{"compound": "SrNi2Ge", "space_group": "Cmcm", "method": "r²SCAN", "net spin moment [μB/atom]": 0.00}
{"compound": "Mg₃Si₂Te₆", "space_group": "P3̄1c, trigonal", "method": "r2SCAN+rVV10", "enthalpy of formation [eV/atom]": -0.62}
{"compound": "Cs2HgI2F2", "space_group": "I4/mmm", "method": "r²SCAN", "high-frequency dielectric constant ε∞ (r2SCAN)": 3.44}
{"compound": "phosphonium bromide (PH₄Br)", "space_group": "P4/nmm, tetragonal", "method": "r2SCAN+rVV10", "net spin moment [μB/atom]": 0.00}
{"compound": "GePbTe₂", "space_group": "R3m, rhombohedral", "method": "r2SCAN+rVV10", "remark": "without LO-TO splitting", "highest phonon wavenumber at q = 0 (without LO–TO splitting) [cm⁻¹]": 146}
{"compound": "LiOH", "space_group": "P4/nmm", "expt.": "formation enthalpy = -484.93 kJ/mol (298.15 K)", "method": "rev-vdW-DF2", "enthalpy of formation [eV/atom]": -1.62}
{"compound": "In₂SSe₂", "space_group": "R3m, rhombohedral", "method": "r2SCAN, averaged at 300 K", "mean hole effective mass mh* [m0]": 0.91}
{"compound": "SrCaRh2Si4", "space_group": "Amm2", "method": "r²SCAN", "enthalpy of formation [eV/atom]": -0.74}
{"compound": "SbAs3S6", "space_group": "Pc", "method": "r2SCAN+rVV10", "theoretical density [g/cc]": 3.68, "energy relative to competing phases [meV atom⁻¹]": 13, "energy of cohesion [eV/atom]": 3.24}
{"compound": "lanthanum(III) tungstate (La₂W₃O₁₂)", "space_group": "C2/c, monoclinic", "method": "r²SCAN", "ε∞": 3.73, "min ω_opt(Γ) [cm⁻¹]": 37, "highest zone-centre phonon wavenumber with the longitudinal-optical (LO) correction [cm⁻¹]": 975, "mean polar phonon frequency [cm⁻¹]": 171}
{"compound": "rhodium monoarsenide (RhAs)", "space_group": "P6₃/mmc, hexagonal", "expt.": "RhAs (Pnma): volume = 15.09 Å³/atom (diffraction)", "method": "r²SCAN", "atomic volume [Å³ per atom]": 16.1}
{"compound": "MgHfB₄ (magnesium hafnium boride)", "space_group": "Immm, orthorhombic", "method": "r²SCAN", "net spin moment [μB/atom]": 0.00}